Relaxed structures from a DFT study of interstitial F in La2O3 (Ia-3)

They can include metastable forms and reference structures, such as a clean host or a free molecule. Learned potentials proposed many of the starting structures, and made any amorphous part.

A periodic cell (FLa32O48, charge -1), relaxed in r2SCAN with forces of up to 0.20 eV/Å left:
81
Lattice="0 0 -11.3787 0 11.3787 0 11.3787 0 0" pbc="T T T"
La 0.083 0.091 -11.302
La 2.783 3.136 -11.315
O 4.239 1.483 -10.272
O 7.268 4.239 -10.231
O 1.582 7.164 -10.235
O 9.813 9.933 -10.22
F 1.52 1.521 -9.864
O 10.108 1.612 -9.905
O 1.109 4.24 -9.901
O 6.837 7.283 -9.925
O 4.523 9.806 -9.922
O 7.153 1.149 -9.802
O 4.214 4.524 -9.785
O 9.901 6.859 -9.812
O 1.473 10.107 -9.774
La 5.704 2.842 -8.88
La 11.365 8.528 -8.857
La 3.122 0.062 -8.598
La 2.502 5.702 -8.55
La 8.209 5.689 -8.546
La 8.852 11.376 -8.548
La 0.065 2.789 -8.257
La 5.675 8.552 -8.212
O 9.921 4.533 -7.294
O 4.227 6.861 -7.28
O 7.136 10.222 -7.279
O 4.52 1.597 -7.176
O 6.863 4.108 -7.154
O 1.481 1.113 -7.145
O 1.157 7.264 -7.144
O 10.203 9.788 -7.143
O 9.806 1.453 -6.863
O 1.602 4.211 -6.863
O 7.27 7.148 -6.853
O 4.095 9.923 -6.851
La 5.677 0.001 -5.705
La 11.375 -0.001 -5.674
La 2.84 2.501 -5.681
La 8.558 3.173 -5.714
La 5.681 5.684 -5.702
La 11.372 5.669 -5.707
La 2.843 8.211 -5.695
La 8.521 8.86 -5.699
O 7.289 1.461 -4.551
O 4.106 4.227 -4.522
O 9.792 7.152 -4.545
O 1.583 9.9 -4.522
O 1.153 1.584 -4.221
O 10.219 4.1 -4.242
O 4.53 7.271 -4.233
O 6.839 9.791 -4.234
O 4.236 1.155 -4.113
O 7.148 4.529 -4.116
O 1.456 6.841 -4.102
O 9.901 10.2 -4.097
La 5.69 2.835 -3.178
La 0.002 8.548 -3.169
La 8.217 0.004 -2.852
La 8.861 5.688 -2.865
La 3.169 5.673 -2.833
La 2.523 11.367 -2.845
La -0.001 2.838 -2.525
La 5.689 8.522 -2.52
O 9.931 1.166 -1.575
O 1.454 4.524 -1.583
O 7.152 6.838 -1.592
O 4.242 10.203 -1.601
O 6.86 1.573 -1.485
O 4.533 4.092 -1.467
O 10.197 7.293 -1.481
O 1.167 9.808 -1.444
O 1.617 1.482 -1.272
O 9.779 4.241 -1.18
O 4.1 7.138 -1.168
O 7.297 9.905 -1.19
La 8.53 2.519 -0.013
La 0 5.704 -0.014
La 5.67 5.678 -0.008
La 8.535 8.219 -0.002
La 2.848 8.857 -0.005
La 5.706 11.365 -0.009

A periodic cell (FLa32O48, charge +1), relaxed in r2SCAN with forces of up to 0.16 eV/Å left:
81
Lattice="0 0 -11.3787 0 11.3787 0 11.3787 0 0" pbc="T T T"
La 2.878 3.163 -11.355
La 5.719 5.674 -11.362
La 8.558 8.185 -11.36
La 0.06 11.375 -11.359
La 5.742 11.358 -11.37
La 8.571 2.489 -11.345
La 0.037 5.67 -11.329
La 2.893 8.821 -11.345
O 4.148 1.447 -10.223
O 7.314 4.205 -10.206
O 1.629 7.123 -10.196
O 9.827 9.898 -10.229
O 10.258 1.539 -9.878
O 1.188 4.069 -9.864
O 6.878 7.255 -9.895
O 4.577 9.768 -9.911
O 7.196 1.118 -9.793
O 4.261 4.51 -9.773
O 9.952 6.835 -9.775
O 1.506 10.197 -9.776
La 5.742 2.838 -8.865
La 0.049 8.493 -8.864
La 8.874 11.288 -8.609
La 2.559 5.673 -8.51
La 8.237 5.675 -8.51
La 3.231 11.353 -8.541
La 5.72 8.517 -8.187
La 0.048 2.841 -8.142
O 1.54 1.119 -7.261
O 7.19 10.201 -7.277
O 9.941 4.536 -7.249
O 4.254 6.841 -7.248
O 10.257 9.749 -7.163
O 4.582 1.596 -7.143
O 6.843 4.118 -7.139
O 1.202 7.278 -7.125
O 9.704 1.368 -6.886
O 1.644 4.209 -6.82
O 7.306 7.141 -6.823
O 4.144 9.913 -6.828
O 10.522 1.989 -5.829
La 2.964 2.522 -5.743
La 0.031 5.692 -5.654
La 5.71 5.699 -5.671
La 2.898 8.189 -5.666
La 8.557 8.839 -5.676
La 0.105 11.185 -5.741
La 5.742 11.366 -5.678
La 8.502 3.264 -5.59
O 7.298 1.473 -4.511
O 4.126 4.209 -4.525
O 9.826 7.161 -4.499
O 1.658 9.926 -4.48
F 1.259 1.569 -4.183
O 4.561 7.266 -4.2
O 6.895 9.79 -4.217
O 4.232 1.155 -4.105
O 10.271 4.196 -4.116
O 1.497 6.856 -4.073
O 9.991 10.211 -4.125
O 7.166 4.546 -4.05
La 5.705 2.827 -3.144
La 0.036 8.515 -3.132
La 8.26 0.003 -2.85
La 3.2 5.679 -2.821
La 8.901 5.714 -2.8
La 2.619 11.313 -2.762
La 5.742 8.516 -2.499
La 11.352 2.891 -2.45
O 9.962 1.163 -1.564
O 1.475 4.513 -1.556
O 7.18 6.85 -1.552
O 4.272 10.194 -1.569
O 6.892 1.568 -1.453
O 4.546 4.087 -1.446
O 10.26 7.264 -1.428
O 1.226 9.778 -1.434
O 1.626 1.454 -1.191
O 7.33 9.912 -1.163
O 9.848 4.197 -1.121
O 4.141 7.132 -1.149

A periodic cell (FLa32O48, atomic moments summing to 0.9 μB), relaxed in r2SCAN with forces of up to 0.13 eV/Å left:
81
Lattice="0 0 -11.3787 0 11.3787 0 11.3787 0 0" pbc="T T T"
La 0.063 0.005 -11.366
La 8.575 2.489 -11.362
La 2.851 3.152 -11.354
La 5.712 5.661 -11.359
La 8.572 8.179 -11.356
La 5.726 11.359 -11.369
La 0.023 5.663 -11.331
La 2.885 8.818 -11.344
O 9.871 9.874 -10.263
O 4.131 1.439 -10.225
O 7.314 4.204 -10.218
O 1.621 7.122 -10.201
O 10.263 1.548 -9.933
O 1.17 4.068 -9.87
O 6.873 7.249 -9.897
O 4.571 9.762 -9.905
O 7.164 1.132 -9.822
O 4.255 4.504 -9.776
O 9.947 6.833 -9.768
O 1.511 10.194 -9.779
La 5.746 2.837 -8.869
La 0.043 8.507 -8.858
La 8.842 11.291 -8.621
La 2.542 5.658 -8.514
La 8.231 5.664 -8.507
La 3.215 11.353 -8.535
La 5.709 8.492 -8.186
La 11.37 2.798 -8.092
O 1.535 1.109 -7.255
O 7.159 10.17 -7.281
O 4.584 1.589 -7.152
O 9.946 4.559 -7.248
O 4.248 6.826 -7.242
O 10.249 9.766 -7.158
O 9.593 1.354 -7.054
O 6.859 4.098 -7.15
O 1.203 7.273 -7.128
O 1.659 4.209 -6.826
O 7.307 7.132 -6.824
O 4.142 9.906 -6.832
La 2.963 2.516 -5.751
La 0.035 5.688 -5.654
La 5.737 5.668 -5.675
La 2.882 8.2 -5.667
La 8.561 8.847 -5.688
La 11.368 11.322 -5.727
La 5.752 11.365 -5.684
La 8.607 3.17 -5.614
O 10.775 2.213 -5.493
O 7.304 1.45 -4.495
O 4.135 4.197 -4.529
O 9.834 7.19 -4.513
O 1.629 9.953 -4.492
O 4.56 7.255 -4.204
O 6.883 9.777 -4.217
O 4.268 1.137 -4.111
F 1.412 1.576 -4.096
O 10.274 4.301 -4.063
O 7.177 4.525 -4.055
O 1.503 6.863 -4.077
O 9.955 10.217 -4.103
La 5.727 2.824 -3.152
La 0.04 8.542 -3.153
La 3.201 5.67 -2.83
La 8.889 5.728 -2.813
La 2.634 11.29 -2.769
La 8.24 11.366 -2.836
La 11.34 2.886 -2.497
La 5.735 8.503 -2.503
O 9.961 1.163 -1.594
O 1.468 4.507 -1.569
O 4.283 10.172 -1.562
O 6.88 1.561 -1.451
O 7.164 6.851 -1.541
O 4.539 4.079 -1.448
O 10.26 7.273 -1.437
O 1.235 9.771 -1.439
O 1.631 1.443 -1.193
O 9.839 4.196 -1.133
O 4.129 7.118 -1.148
O 7.317 9.9 -1.143

A periodic cell (FLa32O48, charge +1), relaxed in r2SCAN with forces of up to 0.93 eV/Å left:
81
Lattice="0 0 -11.3787 0 11.3787 0 11.3787 0 0" pbc="T T T"
La 8.544 2.492 -11.352
La 5.696 5.666 -11.359
La 8.536 8.088 -11.358
La 2.865 8.864 -11.355
La 5.702 0.03 -11.299
La 2.87 3.169 -11.347
La 0.033 5.674 -11.341
O 4.126 1.448 -10.193
O 7.302 4.235 -10.196
O 1.626 7.135 -10.159
F 9.92 9.86 -10.083
O 10.222 1.514 -9.898
O 1.173 4.078 -9.885
O 6.87 7.265 -9.894
O 4.557 9.793 -9.891
O 4.239 4.523 -9.779
O 9.938 6.897 -9.762
O 1.468 10.212 -9.776
O 7.152 1.212 -9.692
La 5.699 2.861 -8.815
La 0.113 8.483 -8.768
La 2.554 5.651 -8.499
La 8.225 5.678 -8.495
La 3.191 11.371 -8.496
La 8.846 0.041 -8.449
La 0.019 2.83 -8.182
La 5.699 8.527 -8.167
O 9.94 4.518 -7.255
O 1.47 1.149 -7.249
O 4.247 6.837 -7.245
O 7.17 10.223 -7.244
O 4.542 1.573 -7.12
O 6.873 4.109 -7.118
O 1.196 7.252 -7.111
O 10.23 9.792 -7.142
O 9.775 1.447 -6.83
O 1.595 4.205 -6.824
O 7.29 7.15 -6.826
O 4.116 9.903 -6.817
La 2.867 2.504 -5.662
La 8.546 3.182 -5.656
La 0.013 5.666 -5.651
La 5.709 5.674 -5.667
La 2.864 8.193 -5.656
La 8.55 8.856 -5.656
La 0.026 11.369 -5.659
La 5.702 11.365 -5.646
O 7.317 1.453 -4.495
O 4.116 4.22 -4.505
O 9.812 7.145 -4.497
O 1.604 9.905 -4.505
O 1.184 1.574 -4.2
O 10.23 4.101 -4.2
O 4.537 7.262 -4.201
O 6.864 9.784 -4.196
O 4.249 1.149 -4.072
O 7.168 4.527 -4.074
O 1.473 6.836 -4.075
O 9.935 10.22 -4.071
La 5.705 2.836 -3.146
La 0.019 8.521 -3.149
La 8.26 0.03 -2.833
La 3.174 5.663 -2.817
La 8.881 5.673 -2.818
La 2.548 11.364 -2.829
La 0.029 2.865 -2.506
La 5.636 8.48 -2.541
O 9.981 1.215 -1.601
O 4.232 10.191 -1.563
O 1.483 4.529 -1.538
O 7.17 6.838 -1.548
O 6.85 1.581 -1.437
O 4.538 4.088 -1.438
O 10.229 7.269 -1.42
O 1.159 9.798 -1.432
O 4.106 7.139 -1.152
O 7.173 9.826 -1.247
O 1.607 1.442 -1.116
O 9.812 4.232 -1.112
O 8.098 10.475 -0.349
La 0.068 0.046 -0.033

A periodic cell (FLa32O48, charge +1), relaxed in r2SCAN with forces of up to 0.62 eV/Å left:
81
Lattice="0 0 -11.3787 0 11.3787 0 11.3787 0 0" pbc="T T T"
La 8.504 2.585 -11.327
O 9.837 9.941 -10.272
O 4.125 1.481 -10.239
O 7.298 4.25 -10.233
O 1.619 7.167 -10.225
O 10.23 1.604 -9.924
O 1.18 4.121 -9.936
O 6.871 7.285 -9.942
O 4.568 9.825 -9.933
O 7.174 1.196 -9.817
O 4.256 4.554 -9.807
O 9.941 6.869 -9.808
O 1.492 10.244 -9.814
La 5.708 2.871 -8.888
La 0.03 8.541 -8.897
La 3.2 0.012 -8.56
La 8.884 0.019 -8.581
La 2.539 5.703 -8.546
La 8.234 5.704 -8.543
La 0.027 2.848 -8.223
La 5.705 8.542 -8.232
O 9.945 4.531 -7.284
O 4.238 6.867 -7.282
O 7.166 10.229 -7.312
O 1.496 1.174 -7.247
O 4.573 1.613 -7.185
O 6.871 4.11 -7.168
O 1.175 7.296 -7.165
O 10.256 9.818 -7.21
O 9.818 1.451 -6.858
O 1.629 4.232 -6.864
O 7.282 7.141 -6.893
O 4.118 9.935 -6.875
La 2.964 2.558 -5.791
La 11.336 11.314 -5.759
La 8.555 3.183 -5.713
La 0.03 5.704 -5.704
La 5.719 5.709 -5.708
La 2.859 8.23 -5.709
La 8.54 8.84 -5.75
La 5.709 11.375 -5.719
O 7.287 1.461 -4.558
O 4.132 4.243 -4.566
O 9.809 7.129 -4.561
O 1.596 9.983 -4.534
F 1.206 1.69 -4.287
O 6.866 9.801 -4.259
O 9.892 10.115 -4.282
O 10.289 4.07 -4.231
O 4.548 7.298 -4.25
O 4.201 1.18 -4.141
O 7.186 4.527 -4.122
O 1.477 6.892 -4.118
La 5.711 2.849 -3.192
La 0.001 8.571 -3.195
La 3.204 5.72 -2.876
La 8.886 5.713 -2.874
La 8.205 11.346 -2.925
La 2.566 11.342 -2.808
La 0.019 2.949 -2.472
La 5.72 8.537 -2.541
O 10.546 0.436 -2.417
O 1.479 4.562 -1.617
O 7.18 6.859 -1.613
O 4.259 10.244 -1.62
O 9.885 1.309 -1.457
O 6.879 1.612 -1.477
O 4.55 4.127 -1.494
O 10.233 7.3 -1.484
O 1.265 9.751 -1.454
O 1.64 1.502 -1.199
O 9.84 4.242 -1.174
O 4.141 7.163 -1.189
O 7.305 9.934 -1.202
La 5.722 0.026 -0.027
La 2.881 3.202 -0.011
La 0.032 5.734 -0.003
La 5.706 5.712 -0.027
La 8.553 8.223 -0.022
La 2.901 8.85 -0.002
La 0.072 11.35 -0.015

A periodic cell (FLa64O96, charge -1), relaxed in r2SCAN:
161
Lattice="-11.3787 -11.3787 0 -11.3787 0 -11.3787 0 -11.3787 -11.3787" pbc="T T T"
La -22.675 -22.675 -22.676
O -12.943 -12.827 -21.591
O -15.909 -15.48 -21.295
F -21.245 -21.245 -21.245
O -18.543 -18.235 -21.162
La -14.556 -17.067 -19.917
La -13.905 -11.377 -19.916
La -17.069 -14.226 -19.581
La -11.317 -8.59 -19.636
O -18.526 -15.9 -18.644
O -15.612 -12.545 -18.65
O -18.236 -21.162 -18.543
O -15.9 -18.644 -18.526
O -12.545 -12.97 -18.521
O -9.898 -10.261 -18.511
O -21.163 -18.543 -18.235
O -15.482 -15.606 -18.228
O -12.95 -9.922 -18.231
La -14.226 -19.582 -17.069
La -17.069 -17.069 -17.069
La -19.916 -14.556 -17.067
La -14.225 -13.895 -17.066
La -8.542 -8.873 -17.054
La -11.384 -11.379 -17.049
O -15.481 -21.296 -15.909
O -18.645 -18.526 -15.9
O -12.961 -15.61 -15.917
O -9.793 -12.855 -15.891
O -15.478 -9.915 -15.921
O -12.546 -18.65 -15.613
O -18.228 -15.482 -15.605
O -15.917 -12.961 -15.609
O -10.222 -9.798 -15.564
O -12.535 -7.275 -15.607
O -15.605 -18.228 -15.482
O -21.296 -15.909 -15.48
O -9.916 -15.922 -15.478
O -12.851 -12.556 -15.464
O -7.151 -10.224 -15.479
La -17.067 -19.916 -14.556
La -11.379 -14.229 -14.552
La -19.582 -17.069 -14.225
La -13.895 -17.066 -14.224
La -14.552 -11.379 -14.229
La -8.864 -11.383 -14.22
La -3.164 -11.376 -14.212
La -13.893 -5.687 -14.227
La -11.376 -19.915 -13.906
La -17.066 -14.225 -13.895
La -5.687 -14.227 -13.893
La -11.379 -8.533 -13.889
O -15.61 -15.917 -12.96
O -18.521 -12.544 -12.971
O -7.151 -12.543 -12.966
O -12.839 -10.22 -12.965
O -9.913 -6.85 -12.963
O -12.827 -21.59 -12.943
O -9.921 -18.232 -12.949
O -12.556 -15.465 -12.851
O -15.89 -9.793 -12.854
O -4.541 -9.806 -12.85
O -10.22 -12.966 -12.839
O -21.591 -12.943 -12.828
O -6.847 -7.28 -12.84
O -12.535 -4.104 -12.842
O -15.465 -12.851 -12.556
O -12.97 -18.521 -12.545
O -18.65 -15.612 -12.545
O -7.274 -15.608 -12.534
O -4.104 -12.843 -12.535
O -9.793 -9.92 -12.528
O -12.966 -7.151 -12.543
La -11.38 -17.049 -11.384
La -14.229 -14.553 -11.378
La -19.915 -13.905 -11.377
La -8.533 -13.89 -11.379
La -17.05 -11.384 -11.379
La -11.381 -11.382 -11.381
La -5.694 -11.379 -11.38
La -14.219 -8.865 -11.382
La -2.861 -8.857 -11.384
La -8.537 -8.207 -11.38
La -17.08 -5.707 -11.381
La -11.381 -5.694 -11.379
La -5.695 -5.687 -11.374
La -14.212 -3.165 -11.376
La -8.59 -19.636 -11.317
O -18.511 -9.898 -10.261
O -9.798 -15.564 -10.221
O -12.966 -12.839 -10.22
O -7.285 -9.917 -10.224
O -15.479 -7.151 -10.224
O -4.119 -7.145 -10.214
O -9.791 -4.265 -10.229
O -10.261 -18.511 -9.897
O -15.922 -15.478 -9.915
O -6.85 -12.964 -9.913
O -18.231 -12.949 -9.922
O -12.528 -9.794 -9.919
O -1.287 -9.769 -9.899
O -10.225 -7.285 -9.916
O -12.855 -15.891 -9.792
O -9.919 -12.529 -9.793
O -15.564 -10.222 -9.797
O -4.265 -10.23 -9.791
O -7.16 -6.852 -9.794
O -12.85 -4.541 -9.806
O -9.897 -1.287 -9.77
La -11.382 -14.22 -8.866
La -17.054 -8.542 -8.873
La -5.695 -8.535 -8.865
La -11.383 -2.859 -8.857
La -19.636 -11.316 -8.59
La -8.873 -17.054 -8.542
La -13.89 -11.379 -8.533
La -8.206 -11.38 -8.537
La -8.865 -5.695 -8.534
La -3.171 -5.691 -8.528
La -11.38 -8.538 -8.207
La -5.709 -2.829 -8.206
O -15.608 -12.534 -7.274
O -9.916 -10.225 -7.285
O -12.84 -6.847 -7.28
O -1.459 -6.849 -7.282
O -7.154 -4.531 -7.276
O -10.224 -15.479 -7.151
O -12.543 -12.966 -7.151
O -6.852 -9.794 -7.16
O -4.532 -7.277 -7.153
O -10.214 -4.119 -7.145
O -9.794 -7.161 -6.852
O -7.28 -12.84 -6.847
O -12.964 -9.914 -6.85
O -4.107 -4.224 -6.844
O -7.283 -1.459 -6.85
La -14.227 -13.893 -5.687
La -11.38 -11.381 -5.694
La -5.686 -11.374 -5.695
La -8.535 -8.865 -5.694
La -2.829 -8.207 -5.708
La -11.374 -5.695 -5.686
La -5.689 -5.689 -5.689
La -0.003 -5.702 -5.706
La -8.529 -3.171 -5.691
La -5.708 -0.003 -5.702
O -9.806 -12.85 -4.541
O -7.277 -7.154 -4.531
O -1.584 -4.224 -4.53
O -10.229 -9.792 -4.265
O -6.845 -4.107 -4.224
O -4.531 -1.583 -4.224
O -12.843 -12.535 -4.103
O -7.145 -10.214 -4.12
O -4.224 -6.845 -4.107
La -11.376 -14.212 -3.164
La -5.691 -8.529 -3.17
La -8.856 -11.384 -2.861
La -8.207 -5.709 -2.829
O -4.224 -4.532 -1.583
O -6.85 -7.282 -1.459
O -9.769 -9.898 -1.288

A periodic cell (FLa64O96, charge +1), relaxed in r2SCAN:
161
Lattice="-11.3787 -11.3787 0 -11.3787 0 -11.3787 0 -11.3787 -11.3787" pbc="T T T"
O -12.969 -12.843 -21.615
O -15.907 -15.479 -21.284
O -18.535 -18.221 -21.161
La -13.922 -11.448 -19.997
La -14.553 -17.066 -19.906
La -17.075 -14.225 -19.58
La -11.368 -8.519 -19.53
O -15.596 -12.547 -18.675
O -9.879 -10.249 -18.653
O -18.533 -15.903 -18.648
O -12.536 -12.995 -18.561
O -18.209 -21.148 -18.533
O -15.907 -18.65 -18.53
O -13.096 -9.996 -18.273
O -21.15 -18.533 -18.21
O -15.481 -15.604 -18.218
O -12.271 -9.38 -17.214
La -14.224 -19.58 -17.063
La -17.063 -17.062 -17.07
La -11.382 -17.053 -17.068
La -19.907 -14.538 -17.064
La -14.231 -13.898 -17.07
La -11.315 -11.559 -17.145
La -8.451 -8.842 -17.141
O -15.498 -21.291 -15.902
O -18.655 -18.537 -15.931
O -12.963 -15.591 -15.895
O -9.756 -12.813 -15.879
O -15.493 -9.872 -15.911
O -12.539 -18.639 -15.602
O -18.219 -15.48 -15.607
O -15.888 -12.938 -15.619
F -10.159 -9.792 -15.58
O -15.61 -18.225 -15.474
O -21.29 -15.89 -15.479
O -9.918 -15.887 -15.48
O -12.798 -12.536 -15.518
O -7.193 -10.204 -15.495
O -12.526 -7.158 -15.513
La -17.068 -19.908 -14.549
La -11.376 -14.232 -14.527
La -14.529 -11.348 -14.255
La -19.581 -17.055 -14.234
La -13.894 -17.065 -14.216
La -8.801 -11.427 -14.158
La -3.173 -11.368 -14.214
La -13.891 -5.639 -14.199
La -11.378 -19.902 -13.894
La -17.056 -14.207 -13.908
La -5.684 -14.221 -13.886
La -11.443 -8.47 -13.851
O -15.601 -15.891 -12.968
O -18.519 -12.529 -12.972
O -7.15 -12.537 -12.954
O -12.834 -10.193 -12.966
O -9.93 -6.846 -12.97
O -12.837 -21.588 -12.948
O -9.922 -18.217 -12.945
O -15.9 -9.788 -12.854
O -6.859 -7.264 -12.852
O -12.53 -15.477 -12.831
O -10.196 -12.958 -12.83
O -21.588 -12.944 -12.839
O -4.533 -9.784 -12.835
O -12.536 -4.087 -12.833
O -18.647 -15.597 -12.553
O -15.459 -12.819 -12.567
O -9.793 -9.907 -12.598
O -12.966 -18.527 -12.53
O -7.274 -15.597 -12.53
O -4.106 -12.832 -12.529
O -12.946 -7.154 -12.521
La -8.544 -19.576 -11.363
La -17.062 -17.06 -11.392
La -11.389 -17.071 -11.36
La -5.7 -17.058 -11.365
La -14.223 -14.537 -11.379
La -19.9 -13.885 -11.394
La -22.733 -11.356 -11.375
La -17.054 -11.373 -11.393
La -11.372 -11.366 -11.372
La -5.689 -11.373 -11.372
La -14.233 -8.864 -11.369
La -2.838 -8.856 -11.371
La -8.534 -8.201 -11.388
La -11.37 -5.674 -11.371
La -14.231 -3.174 -11.377
La -8.534 -13.907 -11.35
O -9.797 -15.606 -10.208
O -12.955 -12.826 -10.226
O -18.639 -9.908 -10.231
O -7.28 -9.91 -10.232
O -4.107 -7.152 -10.217
O -15.483 -7.147 -10.222
O -9.781 -4.225 -10.225
O -10.238 -18.663 -9.875
O -15.915 -15.472 -9.921
O -18.215 -12.96 -9.928
O -6.85 -12.96 -9.91
O -12.531 -9.787 -9.92
O -1.167 -9.809 -9.881
O -10.215 -7.269 -9.922
O -12.85 -15.893 -9.793
O -9.916 -12.532 -9.792
O -15.597 -10.213 -9.802
O -4.227 -10.238 -9.797
O -7.154 -6.843 -9.806
O -12.838 -4.531 -9.795
O -9.906 -1.161 -9.792
La -11.386 -14.216 -8.857
La -17.055 -8.524 -8.877
La -5.692 -8.523 -8.868
La -11.36 -2.864 -8.887
La -19.562 -11.381 -8.56
La -8.864 -17.059 -8.524
La -13.889 -11.371 -8.532
La -8.205 -11.366 -8.531
La -8.856 -5.69 -8.536
La -3.183 -5.675 -8.533
La -11.378 -8.525 -8.202
La -5.681 -2.831 -8.204
O -15.608 -12.518 -7.267
O -9.916 -10.208 -7.274
O -12.842 -6.838 -7.267
O -1.48 -6.826 -7.272
O -7.156 -4.513 -7.272
O -12.541 -12.952 -7.152
O -6.848 -9.782 -7.16
O -4.571 -7.237 -7.151
O -10.217 -15.475 -7.146
O -10.211 -4.079 -7.15
O -12.966 -9.904 -6.85
O -7.277 -1.451 -6.853
O -7.266 -12.827 -6.846
O -9.795 -7.135 -6.85
O -4.111 -4.211 -6.842
La -11.381 -17.046 -5.674
La -14.223 -13.877 -5.687
La -11.38 -11.365 -5.687
La -5.677 -11.353 -5.705
La -8.536 -8.85 -5.692
La -5.715 -5.66 -5.685
La -8.514 -3.169 -5.688
La -5.686 -0.01 -5.676
La -2.907 -8.093 -5.609
O -9.794 -12.827 -4.529
O -7.288 -7.136 -4.518
O -1.584 -4.195 -4.524
O -10.216 -9.78 -4.226
O -6.857 -4.086 -4.215
O -4.535 -1.577 -4.216
O -12.842 -12.519 -4.098
O -7.147 -10.207 -4.114
O -4.244 -6.805 -4.076
La -11.372 -14.198 -3.17
La -5.712 -8.521 -3.157
La -8.856 -11.365 -2.851
La -8.216 -5.678 -2.832
O -4.237 -4.51 -1.564
O -6.862 -7.265 -1.448
O -9.79 -9.903 -1.158

A periodic cell (FLa64O96, atomic moments summing to 0.9 μB), relaxed in r2SCAN:
161
Lattice="-11.3787 -11.3787 0 -11.3787 0 -11.3787 0 -11.3787 -11.3787" pbc="T T T"
O -12.927 -12.865 -21.651
O -15.911 -15.486 -21.282
O -18.54 -18.225 -21.162
La -13.958 -11.442 -20.017
La -14.554 -17.067 -19.913
La -17.087 -14.235 -19.583
La -11.422 -8.562 -19.48
O -15.629 -12.572 -18.671
O -9.876 -10.26 -18.651
O -18.538 -15.914 -18.644
O -12.549 -12.976 -18.552
O -18.211 -21.148 -18.539
O -15.909 -18.653 -18.535
O -13.207 -10.006 -18.445
O -21.131 -18.524 -18.214
O -15.483 -15.614 -18.223
La -14.221 -19.577 -17.073
La -17.064 -17.063 -17.07
La -11.377 -17.054 -17.077
La -19.911 -14.543 -17.069
La -14.236 -13.896 -17.078
La -11.428 -11.416 -17.122
La -8.463 -8.842 -17.146
La -11.381 -5.674 -17.044
O -12.002 -9.143 -16.891
O -15.48 -21.289 -15.914
O -18.652 -18.542 -15.933
O -12.959 -15.593 -15.915
O -9.787 -12.79 -15.885
O -15.496 -9.897 -15.892
O -12.535 -18.64 -15.613
O -18.221 -15.487 -15.608
O -15.907 -12.95 -15.616
O -15.605 -18.228 -15.482
O -21.287 -15.881 -15.474
O -9.917 -15.886 -15.491
O -12.84 -12.539 -15.495
O -7.154 -10.225 -15.5
F -10.008 -9.788 -15.485
O -12.535 -7.052 -15.456
La -17.067 -19.917 -14.559
La -11.38 -14.218 -14.551
La -19.586 -17.063 -14.239
La -13.888 -17.056 -14.23
La -14.551 -11.363 -14.239
La -8.79 -11.447 -14.156
La -3.172 -11.37 -14.221
La -13.913 -5.625 -14.21
La -11.371 -19.897 -13.902
La -17.06 -14.216 -13.905
La -5.683 -14.23 -13.891
La -11.46 -8.467 -13.898
O -12.834 -21.584 -12.977
O -15.602 -15.904 -12.972
O -7.141 -12.562 -12.951
O -18.521 -12.533 -12.975
O -12.839 -10.186 -12.981
O -9.937 -6.854 -12.984
O -9.923 -18.212 -12.948
O -4.532 -9.789 -12.852
O -6.859 -7.27 -12.859
O -12.533 -15.479 -12.842
O -10.197 -12.969 -12.835
O -21.577 -12.948 -12.848
O -15.907 -9.786 -12.843
O -12.54 -4.08 -12.831
O -18.655 -15.605 -12.558
O -15.477 -12.831 -12.552
O -9.801 -9.918 -12.583
O -12.969 -18.524 -12.55
O -7.284 -15.603 -12.534
O -4.102 -12.832 -12.531
O -12.957 -7.154 -12.519
La -8.552 -19.576 -11.365
La -17.068 -17.063 -11.389
La -11.395 -17.082 -11.357
La -5.71 -17.06 -11.369
La -14.223 -14.546 -11.386
La -19.902 -13.889 -11.392
La -8.538 -13.914 -11.351
La -17.064 -11.373 -11.391
La -11.376 -11.368 -11.39
La -5.695 -11.37 -11.384
La -14.232 -8.861 -11.375
La -2.834 -8.857 -11.383
La -8.543 -8.206 -11.399
La -11.374 -5.678 -11.381
La -14.23 -3.172 -11.372
O -9.807 -15.609 -10.216
O -12.962 -12.829 -10.232
O -18.648 -9.911 -10.227
O -7.293 -9.914 -10.237
O -15.489 -7.147 -10.226
O -4.107 -7.15 -10.23
O -9.788 -4.224 -10.23
O -10.245 -18.666 -9.88
O -15.915 -15.478 -9.925
O -18.217 -12.963 -9.929
O -6.853 -12.963 -9.914
O -12.529 -9.789 -9.928
O -1.157 -9.801 -9.939
O -10.217 -7.269 -9.928
O -12.854 -15.891 -9.796
O -9.921 -12.531 -9.801
O -15.601 -10.214 -9.801
O -4.258 -10.216 -9.835
O -7.156 -6.844 -9.809
O -12.838 -4.534 -9.793
O -9.899 -1.159 -9.802
La -11.383 -14.217 -8.864
La -17.06 -8.526 -8.881
La -5.688 -8.521 -8.868
La -11.366 -2.844 -8.883
La -19.571 -11.389 -8.551
La -8.88 -17.072 -8.527
La -13.889 -11.369 -8.542
La -8.209 -11.373 -8.539
La -8.854 -5.682 -8.543
La -3.184 -5.689 -8.525
La -11.38 -8.519 -8.212
La -5.686 -2.843 -8.209
O -15.603 -12.524 -7.286
O -9.918 -10.203 -7.287
O -12.841 -6.836 -7.274
O -1.472 -6.795 -7.265
O -7.156 -4.519 -7.271
O -12.538 -12.947 -7.163
O -6.853 -9.787 -7.166
O -4.551 -7.256 -7.158
O -10.211 -4.088 -7.158
O -10.222 -15.47 -7.148
O -12.962 -9.901 -6.86
O -9.793 -7.139 -6.86
O -7.262 -1.455 -6.851
O -7.278 -12.831 -6.85
O -4.109 -4.211 -6.847
La -14.221 -13.874 -5.696
La -17.051 -11.382 -5.692
La -11.377 -11.366 -5.697
La -5.676 -11.359 -5.708
La -8.534 -8.854 -5.696
La -5.687 -5.685 -5.689
La -8.531 -3.154 -5.693
La -2.806 -8.191 -5.634
O -9.795 -12.826 -4.535
O -7.285 -7.14 -4.527
O -1.584 -4.165 -4.531
O -10.219 -9.781 -4.236
O -6.86 -4.088 -4.224
O -4.533 -1.579 -4.223
O -12.839 -12.509 -4.11
O -7.15 -10.21 -4.124
O -4.238 -6.83 -4.083
La -11.376 -14.195 -3.17
La -5.701 -8.523 -3.167
La -8.854 -11.364 -2.854
La -8.216 -5.681 -2.841
O -4.254 -4.504 -1.552
O -6.862 -7.263 -1.453
O -9.784 -9.899 -1.173
La -11.359 -11.356 -0.004
